DFT results

zinc-blende BeS (space group F-43m); HSE06@PBE; calculated Eg 4.06 eV; vs experiment: band gap = 5.5 eV
CdBeSSe (space group #156), -1.5% biaxial strain in the (0001) plane; PBE0@PBE; calculated Eg 2.49 eV
GaYN2 (space group #115), -2% biaxial strain in the (001) plane; DFT (PBEsol); calculated Eg 0.47 eV
zinc-blende CdTe (space group F-43m), -0.5% biaxial strain in the (001) plane; HSE06@PBE; calculated Eg 1.44 eV; vs experiment: unstrained CdTe (F-43m): band gap = 1.44 eV (298 K)
NaNCO (space group #160), +0.75% biaxial strain in the (0001) plane; mBJ; calculated Eg 7.54 eV
rock-salt SrS (space group Fm-3m); HSE03; calculated Eg 3.16 eV; vs experiment: band gap = 4.1 eV
rhombohedral perovskite NbKO3, +1% uniaxial strain along [0001]; HSE06@PBE; calculated Eg 4.04 eV
Ru6YLaB4 (space group #191); vdW-DF-cx; calculated Eg 0.00 eV